DFT results

- Al₂C₂Mo₃Ti [P3m1], Al_Mo⁰ (site 2 of 3), calculated in a cell of 32 atoms: GGA-PBEsol mean outward relaxation of the nearest neighbours around the defect -0.028 Å, maximum change in position of a host atom 0.055 Å
- Au2AgSn [P-6m2]: DFT-LDA ΔH_f 0.00 eV per atom
- Au4PbSiP4 [Amm2]: PET-MAD-S 1.6 (machine-learned potential) ΔH_f -0.02 eV per atom
- ordered W₀.₅Mo₀.₅S₂ [P6̄m2], Vac_Mo⁰, pure-element reservoirs, 24-atom supercell: PBE+D3(BJ) E_form 6.92 eV
- MgZnSe2 [R3m]: PET-OMat-S (machine-learned potential) volume 25.3 Å3/atom
- cobalt pentlandite (Co₉S₈), Mn_Co (6-fold site), 1 out of 18: GGA-PBEsol N(E) within ~0.4 eV of E_F 0.532 states/eV per atom
- c-boron arsenide, (110) surface, 20.4 Å slab: GGA-PBE EA 4.75 eV
- niobium disulfide [P4₂/mnm], (101) surface, 8.7 Å slab: AM05 (remark: doubtful: it includes the strain energy of another functional's geometry) specific surface energy 0.35 J/m2
- Li₂O₂Pd [Immm]: SevenNet-l3i5 (machine-learned potential) volume 10.8 Å3/atom; vs lab value: volume = 10.41 Å³/atom (diffraction)
- PdPtSi₂ [Pmc2₁]: GGA-PBEsol density 10.09 g/cm^3, average nearest-neighbor distance ⟨d_NN⟩ 2.425 Å, unit-cell edge length a 3.550 Å, unit cell dimension b 5.982 Å, unit cell dimension c 5.544 Å, average nearest-neighbor distance around Si (CN = 6) 2.508 Å
- Mo₃S₄SeTe [Cm], free-standing 2D crystal, 3 ML: PBE+D3(BJ) (remark: doubtful) EA 3.67 eV
- YSc5N6 [P2/m], neutral N vacancy (site 4 of 4), 24-atom cell: r²SCAN mean outward relaxation of the nearest neighbours around the defect 0.074 Å, maximum change in position of a host atom 0.082 Å
- MoTaW, (100) surface slab, approximately 8 Å thick, indexed in the unit cell of the ordered structure: WC N(E) within ~0.2 eV of E_F 0.981 states/eV per atom
- ordered Zr₀.₂₅Ti₀.₇₅Si [Pm]: r²SCAN N(E) within ~0.4 eV of E_F 0.361 states/eV per atom
- Co₂FeNV [Pmmm]: GGA-PBEsol volume 10.2 Å3/atom
- NbSe2 [Cm]: PBE+D3(BJ) unit-cell edge length a 5.928 Å, unit cell dimension b 3.422 Å, unit cell dimension c 6.502 Å, density 6.628 g/cm^3, average nearest-neighbor distance ⟨d_NN⟩ 2.593 Å, average nearest-neighbor distance around Se (CN = 3) 2.594 Å; vs lab value: NbSe2 (P63/mmc): density = 6.28 g/cm³
- CuTi2S4 [I41/amd], Zn substituting for Cu, 1 in 4: DFT-LDA (remark: doubtful) N(E) within ~0.4 eV of E_F 0.528 states/eV per atom
- Hg2SeTe [R3m], Cu substituting for Hg (next to 3 Se and 1 Te), 1 in 14: GGA-PBE substitutional energy 0.49 eV
- Cl₃Eu₂F [Pn3̄m]: SevenNet-l3i5 (machine-learned potential) volume 25.9 Å3/atom
- AuCrO₂ [R3̄m], Vac_O⁰, calculated in a cell of 28 atoms: GGA-PBE calculated max. energy gap near E_F 0.825 eV, calculated energy separation between the highest filled and lowest empty states 0.825 eV
- HfPtSi₂ [Pmc2₁]: PET-MAD-S 1.6 (machine-learned potential) bulk modulus K 147 GPa
- Cd₂Se₂TeZn [P3m1], (112̄0) surface, 6.6 Å slab: r²SCAN specific surface energy 0.37 J/m2
- 1T-HfS2 [P-3m1], sheet, 2 layers: DFT-LDA IP 6.38 eV
- Au2Ni3Sn2 [C2/m], (001) surface, 10.0 Å film: GGA-PBE specific surface energy 0.96 J/m2
- AlInN₃Sc [Cm]: GGA-PBE volume 13.6 Å3/atom
- Cu2O [Pn-3m], (111) surface, 4.9 Å film: DFT-LDA EA 4.87 eV; vs lab value: Cu2O (cuprite, Pn-3m): electron affinity = 3.1 eV (300 K, approximate)
- AlGaSb2 [Pmn21]: MACE-MPA-0 (machine-learned potential) ΔH_f -0.17 eV per atom
- Sr4MgZnN4 [Cmmm]: SevenNet-l3i5 (machine-learned potential) G_Hill 29.64 GPa, Young's modulus E in the Hill approximation 75.98 GPa, maximum phonon frequency at Γ (simulation cell) 723.2 cm^-1, mixing enthalpy with respect to I4/mmm Sr₂ZnN₂ and I4/mmm Sr₂MgN₂ 6.972 meV/atom, polycrystalline Poisson's ratio ν (Hill average) 0.282, speed of sound (longitudinal, polycrystalline) 4.861 km s⁻¹
- MoS₂Se₂V [P3m1], Va_Se⁰ (next to 3 Mo), pure-element reservoirs, 24-atom supercell: GGA-PBE (remark: doubtful: it includes the strain energy of another functional's geometry) E_form 2.23 eV
- ordered Si₀.₅Ge₀.₅ [P1], Mn_Si (site 5 of 5), 1 out of 15: r²SCAN unit-cell edge length a 3.938 Å, unit cell dimension b 5.530 Å, unit cell dimension c 10.39 Å, average distance from the dopant site to its 4 nearest neighbors 2.447 Å, change in average atomic volume 0.647 %
- Al₃As₆Ga₂In₃P₂ [Pm]: RPBE+D3 (remark: doubtful: it includes the strain energy of another functional's geometry) ΔH_f -0.37 eV per atom
- La₃Rh₃Sb₂Sn [Amm2]: GGA-PBEsol N(E) within ~0.4 eV of E_F 0.370 states/eV per atom, mixing enthalpy with respect to P6̄2m LaRhSn and P6̄2m LaRhSb -22.48 meV/atom